Computed values

Calculations on the neutral point defect F_i in Ca6FeN5 (P6_3/mcm, hexagonal) (24 atoms per supercell) with DFT-HSE06 yield a net spin magnetisation per cell of 5 μ_B and a max. atomic spin moment ms of 2.548 μ_B.

Calculations on a neutral Ge-on-Mg antisite in antifluorite Mg2Ge (Fm-3m) (24-atom cell, Ge-rich) with rSCAN yield an energy of formation of 1.13 eV.

With DFT-r2SCAN, we obtain for the (10-10) Rb2LiRhBr6 surface (P-3m1, trigonal) (12.6 Å thick film) a surface energy γ of 0.12 J/m^2.

Calculations on C7NH3S (P1) with HSE06+D3(BJ) (remark: doubtful: this method may have relaxed the cell to another structure than the given one) yield a computed bandgap energy of 2.08 eV.

Calculations on the neutral point defect Cr_i in AgCrTiS4 (P2/m, monoclinic) (28 atoms per supercell) with N12-SX yield a computed occupied-unoccupied gap of 0.000 eV, a net spin magnetisation per cell of 16 μ_B and a max. atomic spin moment ms of 3.508 μ_B.

Calculations on the (001) surface of KLiCu2Br4 (I222) (12.5 Å film) with PBEsol+D3(BJ) yield a VBM depth below vacuum of 5.42 eV.

With HSEsol, we obtain for the (001) surface of cotunnite-type MnF2 (Pnma) (13.7 Å film) (remark: not the ground state; doubtful: it includes the strain energy of another functional's geometry) a surface energy γ of 0.35 J/m^2.

Calculations on a (101)-cut slab of Fe8N (approx. thickness 8 Å, Mn instead of the outermost Fe) with DFT-HSE06 yield a density of states within about 0.2 eV of the Fermi energy of 0.295 states/eV per atom and a spin polarization around the Fermi energy of -28.68 %.

Calculations on the point defect Te_Bi in Fr3Bi (Fm-3m, cubic) (1/8 substitution) with DFT-PBEsol yield a computed occupied-unoccupied gap of 0.000 eV.

Calculations on Ti-site vanadium (11-fold site) in Ti2Si3 (Fmmm, orthorhombic) (1/12 substitution) with DFT-r2SCAN yield a cell parameter a of 6.881 Å, a unit-cell edge length b of 7.006 Å, a c of 12.06 Å, a mean distance between the dopant and its 11 nearest neighbours of 2.753 Å and a per-atom volume change ΔV/V0 of -0.701 %.

With SCAN+rVV10, we obtain for the neutral point defect N_i in ZrV6Sn4 (C2/m, monoclinic) (33 atoms per supercell) a density of states within about 0.4 eV of the Fermi energy of 0.609 states/eV per atom.

With PBEsol+DMFT, we obtain for ordered Hf0.5Zr0.5RuCo4 (P-4m2, tetragonal) a computed bandgap energy of 0.00 eV.

Calculations on Hf2NiAsP (P63/mmc) with r²SCAN+rVV10 yield a density of states within about 0.2 eV of the Fermi energy of 0.196 states/eV per atom.

Calculations on Ca7Mg2SN5 (P1, triclinic) (middle dopant–dopant configuration) with r²SCAN+D3(BJ) (remark: doubtful: the reference from which the result counts may be unsound) yield a pair association energy (negative favors association) of 0.741 eV.

With DFT-r2SCAN, we obtain for the point defect P_Zn in cubic zinc telluride (1/16 substitution) a computed largest Eg near the Fermi energy of 1.157 eV and a computed occupied-unoccupied gap of 0.000 eV. In experiments on undoped ZnTe (F-43m), the band gap is 2.39 eV (2 K).

With DFT-HSE06, we obtain for Ti substituting for Zr (13-fold site) in Zr5Ru (C2/m) (1 in 30) a density of states within about 0.4 eV of the Fermi energy of 0.842 states/eV per atom.